Simulation summary

| Compound | Symmetry | Case | Functional | Remark | Calculated band gap [eV] | measured |
|---|---|---|---|---|---|---|
| monoclinic NiCoCr₆Nb₂Ti₂ | P2/m | - | r2SCAN+rVV10 | - | 0.00 | - |
| cubic silver thallium titanium sulfide (Ag₃TlTiS₄) | P-43m | - | hybrid DFT (HSE06) | - | 2.48 | - |
| Ti2AlN | P63/mmc | - | BEEF-vdW | - | 0.00 | band gap 0 eV (MAX phase, a metal, no gap) |
| orthorhombic indium chloride (InCl₃) | Immm | at 2 GPa | rev-vdW-DF2 | - | 2.31 | - |
| CaLaIr4As4 | P4/mmm | +3% biaxial strain in the (001) plane | EV93 | - | 0.00 | - |
| tetragonal molybdenum aluminum silicide (Mo₆AlSi) | P4/mmm | cell parameters taken from Fe₆AlSi | DFT (r2SCAN) | - | 0.00 | - |
| hexagonal lanthanum silver oxide (LaAgO₂) | P6₃/mmc | - | HSEsol | - | 4.13 | - |
| triclinic C₉H₅N | P-1 | at 2 GPa | GW (G₀W₀@r2SCAN) | - | 4.89 | - |
| In5GaSb6 | C222 | +2% biaxial strain in the (010) plane | hybrid DFT (HSE06) | - | 0.00 | - |
| tetragonal Ga₃B₂Sb₅ | I-4m2 | - | hybrid DFT (HSE06) | - | 0.51 | - |
| tetragonal lanthanum vanadium manganese phosphide (LaVMnP₂) | I-4m2 | cell parameters taken from SrVMnP₂ | hybrid DFT (HSE06) | doubtful | 0.00 | - |
| rhombohedral ruthenium bismuth oxide (RuBi₆O₁₂) | R-3 | - | hybrid DFT (HSE06) | - | 0.00 | - |
| monoclinic V₂MgO₂F₈ | C2/m | +2% equibiaxial strain in (001), other strain components zero | r2SCAN+D3(BJ) | - | 3.67 | - |
| TaNb2Ni2Al7 | Cm | +1.5% uniaxial strain along [010] | hybrid DFT (HSE06) | - | 0.00 | - |
| Fe5Si | P-62m | +0.5% biaxial strain in the (0001) plane | DFT (r2SCAN) | - | 0.00 | - |
| rhombohedral hafnium zirconium vanadium sulfide (HfZrVS₆) | R3 | cell parameters taken from HfZrVSe₆ | rev-vdW-DF2 | - | 0.00 | - |
| rhombohedral YOF | R-3m | - | HSE06+D3(BJ) | - | 6.60 | band gap 7.2 eV (powder) |
| trigonal rubidium indium bismuth hydride (RbInBiH) | P3m1 | cell parameters taken from RbGaBiH | hybrid DFT (HSE06) | - | 0.87 | - |
| KRhSe2 | R-3m | -1% uniaxial strain along [0001] | MVS | - | 1.09 | - |
| hexagonal niobium silver aluminum carbide (Nb₄AgAlC₂) | P-6m2 | - | optB88-vdW | - | 0.00 | - |
| orthorhombic SnSiN₂ | Ima2 | at 10 GPa | TASK | - | 0.69 | - |
| α-Na₂CO₃ | - | -1.5% (0001) biaxial strain | M06-SX | - | 5.25 | - |
| tetragonal Ti₃Bi₄O₁₂ | - | at 2.5 GPa | hybrid DFT (HSE06) | - | 3.04 | Ti3Bi4O12 (phase not stated) at ambient pressure: band gap 3.1 eV |
| A15 AlV₃ | - | +1% (001) biaxial strain | MS2 | - | 0.00 | unstrained AlV3 (A15, Pm-3n): band gap 0 eV (a metal, no gap) |